DFT results

Within HSE06@PBE, β-NaN3 (uniaxial strain ε = +3% along [11-20]) (remark: doubtful: the cells may differ in a second way, such as a distortion that only some of them made, so their differences needn't come from the stated change) is found to have a calculated band gap of 5.3 eV.
Within PET-OMAD-S (machine-learned potential), B8P7N (space group P3m1) is found to have a formation energy of -0.4 eV/atom.
Within GW (G₀W₀@LDA), zincblende InP (space group F-43m) (uniaxial strain ε = -1.5% along [001]) is found to have a calculated smallest direct gap of 1.224 eV. As measured, unstrained InP (zincblende, F-43m) has a band gap of 1.42 eV (direct).
Within PBEsol, cristobalite-type BPO4 (P = 4.5 GPa) is found to have a calculated band gap of 7.5 eV.
rock-salt CaS (space group Fm-3m) (-1.5% biaxial strain in the (001) plane) was studied in PBEsol on HSE06 bands + SOC, where its electron mobility at 300 K (mean over directions) equals 92.42 cm²/(V s), its electron mobility at 300 K (in the strained plane, on average) equals 91.14 cm²/(V s), its electron mobility at 300 K (normal to the strained plane) equals 94.97 cm²/(V s), its hole mobility at 300 K (mean over directions) equals 38.48 cm²/(V s), its hole mobility at 300 K (in the strained plane, on average) equals 41.91 cm²/(V s) and its hole mobility at 300 K (normal to the strained plane) equals 31.61 cm²/(V s).
wurtzite AlN (-1% (0001) biaxial strain) was studied in PBEsol, where its energy relative to the unstrained cell equals 3.334 meV/atom and its mean in-plane stress, positive in tension equals -4.676 GPa.
InAl2P2N (space group P3m1) was studied in PBEsol, where its bulk modulus equals 96 GPa.
Within PW91, cubic intermetallic RuPd3 (space group Pm-3m) (remark: doubtful: it includes the strain energy of another functional's geometry) is found to have an energy of mixing from Pd and Ru in the Fm-3m structure of 169.6 meV/atom.
zinc-blende AlAs (space group F-43m) (+2% biaxial strain in the (111) plane) was studied in PBEsol, where its lowest optical phonon at the zone centre (negative if imaginary) equals 338.6 cm⁻¹, its mean lattice thermal conductivity at 300 K equals 68.94 W/(m K), its lattice thermal conductivity across the c axis at 300 K equals 68.64 W/(m K), its lattice thermal conductivity along the c axis at 300 K equals 69.53 W/(m K) and its mean lattice thermal conductivity at 300 K with a single isotope of each element equals 68.94 W/(m K). Measurements on unstrained AlAs (zincblende, F-43m) find a thermal conductivity of 0.91 W/(cm K) (300 K), a thermal conductivity of 0.8 W/(cm K) and a thermal conductivity of 91 W/(m K) (298 K).
CaPbF6 (space group Fm-3m) was studied in r2SCAN, where its calculated band gap equals 4.4 eV.
CdO (space group Fm-3m) was studied in LDA, where its longitudinal speed of sound in a polycrystal equals 5.221 km/s, its transverse speed of sound in a polycrystal equals 2.457 km/s and its elastic Debye temperature equals 354.3 K. In the lab, CdO (Fm-3m) shows a Debye temperature of 255 K (NaCl structure, diffraction, divalent-ion scattering factors, X-ray Debye-Waller factors).
Within GW (G₀W₀@PBE), tetragonal ordered Mg0.5Hg0.5S (space group P-4m2) (uniaxial strain ε = -1% along [001]) is found to have a calculated band gap of 2.0 eV.
Within r2SCAN, tetragonal intermetallic NiZn3 (space group P4/mmm) (at the lattice parameters of NiCu3) (remark: doubtful) is found to have a mean Fermi velocity of 6.938 10⁵ m/s.
Within r2SCAN+rVV10, tetragonal ordered AlP0.5As0.5 (space group P-4m2) is found to have a formation energy of -0.7 eV/atom.
rhombohedral ordered Ge0.5Si0.5C (space group R3m) was studied in PBEsol on HSE06 bands + SOC (remark: doubtful), where its hole mobility at 300 K (in the basal plane) equals 445.8 cm²/(V s), its hole mobility at 300 K (along c) equals 50.15 cm²/(V s), its hole mobility at 300 K (in the strained plane, on average) equals 248.0 cm²/(V s) and its hole mobility at 300 K (normal to the strained plane) equals 445.8 cm²/(V s).
Within PBEsol, delafossite CuRhO2 (space group R-3m) (+0.8% biaxial strain in the (0001) plane) is found to have a calculated smallest direct gap of 0.980 eV.
rhombohedral ordered Mg0.5Cd0.5Se (space group R3m) (at the lattice parameters of MgZnSe2) was studied in HSE06@PBE, where its calculated smallest direct gap equals 2.521 eV.
cubic intermetallic TaWCu2 (space group Fm-3m) was studied in PBE (remark: doubtful: it includes the strain energy of another functional's geometry), where its formation energy equals 0.4 eV/atom.
Within PBEsol, hexagonal titanium niobium nitride (TiNbN2) (space group P-6m2) is found to have a density of states within about 0.2 eV of the Fermi level of 0.607 states/eV per atom, a mean Fermi velocity of 2.452 10⁵ m/s, a shear modulus (Hill average) of 187.6 GPa, a Young's modulus (Hill average) of 466.6 GPa, an elastic constant C11 of 556.4 GPa and an elastic constant C12 of 187.5 GPa.
Within PBEsol, wurtzite ZnS (uniaxial strain ε = -1% along [0001]) is found to have a mean transverse strain of 0.257 %.
Within WC, trigonal intermetallic CaMg2Bi2 (space group P-3m1) (P = 2 GPa) is found to have a hole mass (harmonic mean over directions) of 0.119 m_e. Experimentally, CaMg2Bi2 (P-3m1) at ambient pressure has a hole mass of 0.46 m_e (single crystal, density-of-states mass from room-temperature Seebeck and Hall data).
Within GW (G₀W₀@PBEsol), Cu2O (space group Pn-3m) (+1.5% uniaxial strain along [001]) is found to have a calculated smallest direct gap of 1.214 eV. Experiment gives unstrained Cu2O (Pn-3m) a band gap of 2.2 eV (0 K).
Within PET-OMat-S (machine-learned potential), cubic C (space group Fd-3m) (P = 8 GPa) is found to have a mean lattice thermal conductivity at 300 K of 2371 W/(m K) and a mean lattice thermal conductivity at 300 K with a single isotope of each element of 3316 W/(m K). In the lab, C (Fd-3m) at ambient pressure shows a thermal conductivity of 2200 W/(m K) (300 K).
Within LDA, Al2Cu (space group P-3m1) is found to have a density of states within about 0.2 eV of the Fermi level of 0.264 states/eV per atom, a mean Fermi velocity of 9.530 10⁵ m/s, a Drude plasma energy (mean over directions) of 7.746 eV, a Drude plasma energy (in the basal plane) of 8.359 eV, a Drude plasma energy (along c) of 6.345 eV and a resistivity times mean free path, ρλ (mean over directions) of 9.774 10⁻¹⁶ Ω m².